DFT results

## RbKLi2Se2 (#99)
DFT-PBEsol results
E_form: -1.2 eV/atom

## PbSc2RuO6 (#146), (0001) plane strained biaxially by +1%
hybrid DFT (HSE06) results
total magnetic moment per atom: 0.2 Bohr magnetons per atom

## Sc3Pd2Ni (#123), -1% [110] uniaxial strain
optB88-vdW results
volume per atom: 17 Å3/atom

## cuprous aluminum tetrachloride (#5)
HLE16 results
orientationally averaged electronic relative permittivity εr,∞: 2.400
static refractive index n(0) averaged over directions: 1.549

## CsNaTiO3 (Cmcm)
MACE-MPA-0 (machine-learned potential) results
volume per atom: 17 Å3/atom

## W4MoC4 (#87)
DFT (LDA) results
electronic density of states near the Fermi level (within about 0.2 eV): 0.561 states/eV per atom

## BaAs3 (#14)
DFT (r2SCAN) results
volume per atom: 29 Å3/atom

## MgZn3O4 (P-4m2)
DFT (LDA) results
calculated Eg (direct): 1.266 eV
experimental value: MgZn3O4 (alloy, P63mc): band gap 3.83 eV (film, optical absorption)